Computed values

compound & space group & case & method & result & measured \\
\hline
ZrNi2Si2 & I4/mmm & -2.25% biaxial strain in the (110) plane, other dimensions held & HSE12s & min. optical phonon freq. at Γ (imag. as negative) 186.6 cm⁻¹ & - \\
F₆NbV & No. 139 & (001) plane strained biaxially by +1.5% & DFT (r2SCAN) & net magnetization 0.00 μ_B/atom & - \\
Co2Ir2Sb4TeSe3 & P1 & - & SOGGA & atomic volume 18.8 Å³/atom & - \\
Y3FeZn2 & P4/mmm & - & PET-OMat-S (machine-learned potential) & atomic volume 21.7 Å³/atom & - \\
cubic perovskite FeO₃Sr & - & (110) plane strained biaxially by +1.5% & r2SCAN+rVV10 & net magnetization 0.79 μ_B/atom & unstrained FeO3Sr (Pm-3m): saturation moment per atom = 0.7 μB (in a saturating field, 4 K, pulsed-field magnetization along [111]) \\
HfNb₂O₈Sr & No. 164 & - & DFT-PBEsol & atomic volume 16.8 Å³/atom & - \\
cubic BaFeO₃ & - & - & hybrid DFT (HSE06) & density of states within about 0.2 eV of the Fermi energy 0.089 states/eV per atom; spin polarisation in the vicinity of the Fermi level 100 %; maximum site-projected spin moment 3.719 μB & - \\
L12 Mn3Ge & Pm-3m & +2% biaxial strain in the (001) plane, other dimensions held & DFT-PBEsol & computed band gap Eg 0.00 eV & unstrained Mn3Ge (phase not stated): band gap = 0 eV (a metal, no gap) \\